First-principles data

DFT (PBEsol) run on NbTa2N3 (space group P-6), neutral tantalum-site vacancy (V_Ta) (6-fold site), supercell size: 36 atoms finished: average outward relaxation of the first-neighbor shell around the defect = 0.069 Å, maximum host-atom displacement Δr_max = 0.105 Å
DFT (PBEsol) run on CoRuSi2 (space group P21), (100) facet, t_film = 13.7 Å finished: γ_surf = 2.7 J/m²
r2SCAN meta-GGA run on InCuSTe (space group R3m), nickel on the copper site (Ni_Cu), 1 of 7 replaced finished: unit-cell parameter a = 4.180 Å, c = 20.41 Å, average bond length at the dopant site (4 nearest neighbors) = 2.382 Å, lattice volume change on a per-atom basis = -0.709 %
PET-OMAD-S (machine-learned potential) run on ZnLiP (space group F-43m) finished: bulk modulus B = 68 GPa
CHGNet 0.3.0 (machine-learned potential) run on InAlNSb (space group P3m1) finished: mean atomic volume = 22 Å^3/atom
r2SCAN meta-GGA run on SnSi4C3Ge2 (space group R3m) (remark: doubtful: it includes the strain energy of another functional's geometry) finished: E_f = 0.4 eV/atom
HSE06@PBE run on AlSb, (110) facet, t_film = 8.7 Å finished: computed band gap = 1.2 eV [expt.: bulk AlSb (F-43m): band gap = 1.6 eV]
DFT (PBEsol) run on Au2O3 (space group Fdd2), (010) facet, t_film = 9.6 Å finished: valence band maximum below the vacuum level = 6.5 eV
HSE06@PBE run on HgCd2MgSe4 (space group Cm), (010) facet, t_film = 8.6 Å finished: valence band maximum below the vacuum level = 6.3 eV
DFT (PBE) run on NiAs-type CrTe (space group P63/mmc) finished: density of states N(E) averaged over approximately EF ± 0.2 eV = 0.558 states/eV per atom, mean carrier speed at the Fermi energy = 3.750 10⁵ m/s, DOS spin polarization near EF = 41.72 %, maximum atom-resolved spin moment = 3.361 μ_B [expt.: ordered moment = 2.45 μB (NiAs type, for Cr)]
HSE06 hybrid DFT run on epsilon-GaTe, two-dimensional structure, 1-layer finished: computed band gap = 2.2 eV [expt.: GaTe (C2/m): band gap = 1.67 eV (nanostructure, 4 layers, room-temperature photoluminescence peak)]
rev-vdW-DF2 run on Nb5TaAs3P3 (space group Cm), silicon on the arsenic site (Si_As) (next to 4 Nb and 2 Ta), doped with 11.1% silicon finished: density of states N(E) averaged over approximately EF ± 0.4 eV = 0.297 states/eV per atom